Calculated properties

At the r2SCAN+SOC level, MoTaSi in Fmmm shows a volume of 15.2 Å³/atom.

At the EAM (force field) level, PtTaZr in P4/nmm (remark: doubtful: it relaxed to a cell whose proportions differ from the given one's by over 8%; without LO-TO splitting) shows a highest zone-center phonon frequency of 187 cm-1.

According to PET-OMat-S (machine-learned potential), LaNiBi in P63/mmc has a lowest optical phonon at the zone centre (negative if imaginary) of -48.80 cm⁻¹.

At the DFT (r2SCAN) level, IrPdHf₂ in Fm3̄m shows a density of states within about 0.2 eV of the Fermi level of 0.739 states/eV per atom.

At the hybrid DFT (HSE06) level, Ga₂Ag₂La in I4/mmm shows a lowest optical phonon at the zone centre (negative if imaginary) of 55.94 cm⁻¹.

At the hybrid DFT (HSE06) level, GaRh₂Li in Fm3̄m (cell parameters taken from LiRh₂Al) shows a lowest optical phonon at the zone centre (negative if imaginary) of 192.2 cm⁻¹.

At the DFT (r2SCAN) level, W₂InKO₈ in P3̄m1 shows a mean electronic relative permittivity of 2.820, a long-wavelength refractive index (mean over directions) of 1.679 and a birefringence (extraordinary less ordinary index) of -0.035.

At the DFT (r2SCAN) level, AuAgNa₂Se₂ in P6̄m2 shows a volume of 22.7 Å³/atom.

At the DFT (PBEsol) level, MgSc₂Ba in Fm3̄m shows a bulk modulus of 31 GPa.

At the PET-OMat-S (machine-learned potential) level, InGd₂ in P6₃/mmc shows a volume of 29.0 Å³/atom. As measured, InGd2 (P63/mmc) has a volume of 28.57 Å³/atom (diffraction).

At the SCAN level, PdSi in P4/nmm (remark: doubtful: it includes the strain energy of another functional's geometry) shows a formation energy of -0.53 eV/atom. Measurements on PdSi (Pnma) find a formation enthalpy of -54 kJ/mol.

According to LMBJ, Zn₄O₃S in I4̄2m (12 GPa) has a calculated smallest direct gap of 2.794 eV.

According to DFT (PBEsol), Cd₄MgTe₅ in I4̄m2 (remark: doubtful) has a static dielectric constant of 10.9.

At the DFT-LDA level, MgGeN₂ in I4̄2d shows an elastic Debye temperature of 629.6 K.

According to DFT-LDA, Zn₄Cd₂TeSSe₄ in P1 has a volume of 23.9 Å³/atom.

At the rMS-RPBEl level, GaAlTl₂S₄ in I4̄2m shows a volume of 26.4 Å³/atom.